How well do first-principles methods describe orthorhombic TlF (Pbcm)?

Formation energy
- experiment: -325 kJ/mol, or -1.68 eV/atom (formation enthalpy, 298 K)
- experiment: -324.7 kJ/mol, or -1.683 eV/atom (formation enthalpy, 298 K)
- experiment: -77.1 kcal/mol, or -1.67 eV/atom (formation enthalpy)
- experiment: -74 kcal/mol, or -1.6 eV/atom (formation enthalpy, 298 K)
- calculated, DFT-r2SCAN: -1.889 eV/atom
- calculated, HSEsol: -1.698 eV/atom
- calculated, rev-vdW-DF2: -1.78 eV/atom
- calculated, optB86b-vdW: -1.785 eV/atom

Cohesive energy
- experiment: 582 kJ/mol, or 3.02 eV per atom (heats of formation)
- calculated, DFT-r2SCAN: 3.36 eV/atom

Density
- experiment: 8.36 g/cm³ (293 K)
- experiment: 8.23 g/cm³ (277 K)
- calculated, DFT-r2SCAN: 8.47 g/cm³
- calculated, optB86b-vdW: 8.63 g/cm³
- calculated, HSEsol: 8.62 g/cm³
- calculated, rev-vdW-DF2: 8.45 g/cm³

Volume
- experiment: 21.68 Å³/atom (diffraction)
- calculated, rev-vdW-DF2: 21.95 Å³/atom
- calculated, DFT-r2SCAN: 21.89 Å³/atom
- calculated, optB86b-vdW: 21.49 Å³/atom
- calculated, HSEsol: 21.53 Å³/atom